B2 ScCu by revTPSS => atomic volume 17 Å3/atom; vs measured: volume = 17.26 Å³/atom (diffraction)
marcasite-type RuSb₂ by PBE+D3 => atomic volume 21 Å3/atom; vs measured: volume = 21.05 Å³/atom (diffraction)
CePt (Cmcm, No. 63) by BEEF-vdW => atomic volume 24 Å3/atom; vs measured: volume = 23.78 Å³/atom (diffraction)
tetragonal BaO₂ by HSEsol => atomic volume 16 Å3/atom; vs measured: volume = 16.52 Å³/atom (diffraction)
B2 CoAl (Pm-3m) by vdW-DF2 => atomic volume 12 Å3/atom
α-Ta₂C by revPBE+D3 => atomic volume 14 Å3/atom; vs measured: volume = 13.77 Å³/atom (293 K, diffraction)
ordered Ba₀.₆Sr₀.₄TiO₃ (C2/m, No. 12) by rVV10 => atomic volume 13 Å3/atom
perovskite MgNi₃C by BLYP => atomic volume 12 Å3/atom
α-NaVO₃ by BLYP => atomic volume 15 Å3/atom; vs measured: NaVO3 (Cc): volume = 13.74 Å³/atom (diffraction)
monoclinic Fe₄Al₁₃ by PBEsol => atomic volume 14 Å3/atom
CaGa₂O₄ (Pna2₁, No. 33) by HSE06+D3 => atomic volume 13 Å3/atom; vs measured: volume = 12.69 Å³/atom (diffraction)
α-K₂Hg₃Sn₂S₈ by B3LYP => atomic volume 31 Å3/atom; vs measured: volume = 27.20 Å³/atom (293 K, diffraction)